rigid-ion Morse (force field) predicts that ordered Ba0.5Ca0.5TiO3 (P4mm) (remark: doubtful: it relaxed to a cell whose proportions differ from the given one's by over 8%) has an incompressibility of 169 GPa.
DFT-PBEsol gives ScCu2GaO4 (P-3m1) an incompressibility of 154 GPa.
PET-OMat-S (machine-learned potential) gives Ga3SbAs2 (I-4m2) an incompressibility of 53 GPa.
PET-OMat-S (machine-learned potential) predicts that Hf4NbN5 (I4/mmm) has an incompressibility of 261 GPa.
PET-OMat-S (machine-learned potential) gives Ta2NbC3 (P-62c) (constrained to the Ta2NbN3 lattice) an incompressibility of 321 GPa.
EAM (force field) predicts that W3Co2Ni (P-3m1) has an incompressibility of 189 GPa.
DFT-PBE gives CsCl-type AuZn an incompressibility of 125 GPa. In the lab, it shows a bulk modulus of 122 GPa (neutron scattering in a pressure cell).
MACE-MPA-0 (machine-learned potential) gives Co3Ag (Imm2) an incompressibility of 155 GPa.
PET-MAD-S 1.6 (machine-learned potential) gives CuAgCl2 (P4/mmm) an incompressibility of 53 GPa.
SevenNet-l3i5 (machine-learned potential) predicts that ZrNbCSi (R3m) has an incompressibility of 169 GPa.
DFT-PBE gives Ni (Fm-3m) an incompressibility of 195 GPa. As measured, it has a bulk modulus of 186 GPa (fcc).
PET-OMat-S (machine-learned potential) predicts that Zr4TiN5 (R-3m) has an incompressibility of 240 GPa.
DFT-PBE predicts that C15 ZrZn2 has an incompressibility of 105 GPa.
DFT-PBEsol predicts that strontium hafnium selenide (SrHfSe3) (Pm-3m) has an incompressibility of 69 GPa.
DFT-PBE gives InGaAlP3 (Imm2) an incompressibility of 72 GPa.
PET-OMat-S (machine-learned potential) gives HfTaCSi (R3m) an incompressibility of 178 GPa.
PET-OMat-S (machine-learned potential) gives K3Fe2Cl7 (I4/mmm) an incompressibility of 22 GPa.
DFT-PBE gives galena (lead sulfide) (relaxed from R3m) an incompressibility of 51 GPa. As measured, it has a bulk modulus of 52.8 GPa.
PBE+D3(BJ) gives Rb4PBr (P-6m2) an incompressibility of 13 GPa.
DFT-PBEsol predicts that InGaAlN3 (P3m1) has an incompressibility of 169 GPa.
MACE-MPA-0 (machine-learned potential) gives Al3PAsBi (Imm2) an incompressibility of 66 GPa.
SevenNet-l3i5 (machine-learned potential) gives LiAlMn4Se8 (F-43m) (remark: not the ground state) an incompressibility of 57 GPa.
MACE-MPA-0 (machine-learned potential) gives Y2HfZrO7 (Cm) an incompressibility of 101 GPa.
DFT-PBEsol predicts that Mg3CuO4 (Pm-3m) (constrained to the Mg3CdO4 lattice) has an incompressibility of 90 GPa.
MACE-MPA-0 (machine-learned potential) gives ordered In0.4Ga0.4Al0.2N (R-3m) an incompressibility of 200 GPa.
PBE+D3(BJ) predicts that wurtzite CdSe (P63mc) has an incompressibility of 50 GPa. When CdSe (P63mc) is measured, the bulk modulus is 55 GPa.
DFT (LDA) predicts that RuSe2 (Pa-3) has an incompressibility of 168 GPa.
PET-OMat-S (machine-learned potential) gives PtCoNi2Ge2Si2 (Pm) an incompressibility of 156 GPa.
PET-OMat-S (machine-learned potential) predicts that InB2N3 (P3m1) has an incompressibility of 212 GPa.
MACE-MPA-0 (machine-learned potential) predicts that TiTaNb2Co8 (R3m) has an incompressibility of 221 GPa.
SevenNet-0+D3(BJ) (machine-learned potential) gives ordered Mg2Sn0.5Si0.5O4 (F-43m) an incompressibility of 154 GPa.
PET-OMat-S (machine-learned potential) predicts that MnFe2Pd4Ni5 (Pmm2) has an incompressibility of 137 GPa.